First-principles data

* Cu2MgO4 (space group Fd-3m), compare: mixture: LDA against the same mixture LDA energy relative to the mixture of competing phases 144 meV per atom
* RbNaFe2O4 (space group P21): r2SCAN, an upper bound barrier height ΔE for switching the polarization from +P to −P 34.8 meV per atom
* Ti2MoB4 (space group Pmmn): r2SCAN meta-GGA magnetic moment per atom 0.00 μB/atom
* Li4Br3Cl (space group Pm): r2SCANh volume per atom 23.8 Å3/atom
* Rb4CoO2F3 (space group P21): r2SCAN meta-GGA volume per atom 21.2 Å3/atom
* La2SnSe4 (space group I-42d): HSE06 hybrid DFT calculated energy gap 1.94 eV
* AcNi2As2 (space group I4/mmm): BEEF-vdW magnetic moment per atom 0.00 μB/atom
* MnRh4Ga3 (space group Im-3m): GGA-PBE volume per atom 13.9 Å3/atom
* BeIF (space group P21/c): HSE06+D3 magnetic moment per atom 0.00 μB/atom
* BaB2S4 (space group Cc): r2SCAN meta-GGA formation enthalpy -1.10 eV per atom
* Hf2Ni2GeSi (space group P21/m): r2SCAN meta-GGA magnetic moment per atom 0.00 μB/atom
* P4S12 (space group P1): r2SCAN+D4 calculated energy gap 1.05 eV
* Cu2SiS3 (space group Cmc21): r2SCANh volume per atom 17.5 Å3/atom
* Ba2Gd3H13 (space group P1): GGA-PBE largest atom-resolved magnetic moment 6.80 Bohr magnetons, magnetization 0.36 T, energetic preference for ferromagnetism over the lowest-lying alternative ordering -1 meV per magnetic atom
* LiZnHB2O5 (space group P1): HSE06 hybrid DFT formation enthalpy -2.10 eV per atom
* Co3H (space group P-3m1): r2SCAN meta-GGA formation enthalpy 0.06 eV per atom
* NaCaY2F9 (space group P63): r2SCAN0 calculated lowest direct bandgap 11.62 eV, density 4.26 g/cm³, signed distance to the hull of all other phases (positive above) -4 meV per atom
* half-Heusler TiPtSn: HSE06 hybrid DFT calculated lowest direct bandgap 2.20 eV
* Mn2O3 (space group C2/c): r2SCAN+U spin polarisation of the current along its most favourable direction 0.0 %, maximum altermagnetic spin splitting 0.00 eV, mean altermagnetic spin-splitting energy ⟨ΔE⟩ 0.000 eV, energy by which the lowest altermagnetic ordering is favored over its best non-AM competitor -45.4 meV per magnetic atom
* TaNbS2Cl6 (space group P-1), compare: mixture: PBE against the same mixture formation energy from competing phases (GGA-PBE) 38 meV per atom
* CaLuTa2N4 (space group Pnnm): r2SCAN meta-GGA magnetic moment per atom 0.00 μB/atom
* SiH3(NH2) (space group Cmc21): r2SCAN+D4 volume per atom 9.3 Å3/atom
* Mn4NBr5 (space group I-4): r2SCAN+U+rVV10 formation enthalpy -0.90 eV per atom
* D019 Fe3Ga (space group P63/mmc): GGA-PBE bulk modulus B 166 GPa
* Sn2Se3 (space group Cmcm): GGA-PBE density 5.67 g/cm³, cohesive energy (E_coh) 3.17 eV per atom
* BaZn2Ga2 (space group I4/mmm): r2SCAN meta-GGA density 6.15 g/cm³, cohesive energy (E_coh) 2.49 eV per atom, N(EF) 0.429 per eV per atom
* cubic Pb2ScNbO6 (space group Fm-3m): r2SCANh formation enthalpy -2.49 eV per atom
* V2FeNiP2 (space group Pmc21): r2SCAN meta-GGA largest atom-resolved magnetic moment 1.10 Bohr magnetons, magnetization 0.00 T, Fermi-level spin polarization magnitude 0.0 %, energetic preference for ferromagnetism over the lowest-lying alternative ordering -10 meV per magnetic atom
* VCoOsZn (space group P4/nmm): r2SCAN meta-GGA formation enthalpy -0.17 eV per atom
* LaTiO3 (space group R-3c): r2SCAN meta-GGA calculated energy gap 0.00 eV [measured: LaTiO3 (Pnma): band gap = 0.1 eV (300 K, optical conductivity)]
* Li2CuF4 (space group P21/c): constrained RPA (on PBEsol's bands without spin) on-site Coulomb repulsion U in the frontier d bands from constrained RPA 2.3 eV, cRPA U/W ratio of the frontier d bands 5.95, ratio (cost of electron transfer between two ions)/(orbital broadening by hopping) 6.96
* Cs3FeCl4F2 (space group P4/mmm): r2SCAN+U+rVV10 magnetic moment per atom 0.00 μB/atom